Computed values

With DFT (PBEsol), we obtain for 1T-CrTe2 (space group P-3m1) a net moment of 0.8 μB per atom. Experimentally, CrTe2 (P-3m1) has a saturation moment per atom of 0.5667 μB.
Calculations on Ba5In4Te4S7 (space group Imm2) (on the r2SCAN+rVV10 structure) with HSE06 with spin-orbit coupling yield a theoretical band gap of 2.0 eV. As measured, it has a band gap of 2.13 eV (optical absorption edge).
Calculations on monoclinic InNbO4 with DFT (PBEsol) yield a lattice constant a of 4.850 Å, a lattice constant b of 5.796 Å, a lattice constant c of 5.143 Å and a cell angle β of 91.00 degrees. In experiments on InNbO4 (P2/c), a = 4.843, b = 5.771, c = 5.149 Å (powder X-ray diffraction at ambient conditions, on the paper's own axes).
Calculations on pyrochlore Y2Ti2O7 (space group Fd-3m) with PBE+D3 yield an elastic constant C33 of 343 GPa, an elastic constant C44 of 98.4 GPa and an elastic constant C66 of 98.4 GPa. Measurements on it find a C44 of 97.2 GPa (at room temperature, by resonant ultrasound spectroscopy, on a single crystal).
Calculations on chalcopyrite LiInTe2 (space group I-42d) with r²SCAN+D3 yield a lattice constant a of 6.431 Å and a lattice constant c of 12.597 Å. As measured, LiInTe2 (I-42d) has a = 6.398, c = 12.46 Å.
With RPBE, we obtain for hexagonal close-packed Lu a lattice constant a of 3.556 Å and a lattice constant c of 5.558 Å. Experimentally, it has a = 3.505, c = 5.549 Å (α, hP2, 298 K).
Calculations on hexagonal NbSi2 with HSE06 hybrid DFT yield a net moment of 0.0 μB per atom.
With r²SCANh, we obtain for alpha-Bi2O2(SeO3) (space group Aem2) a theoretical band gap of 4.2 eV.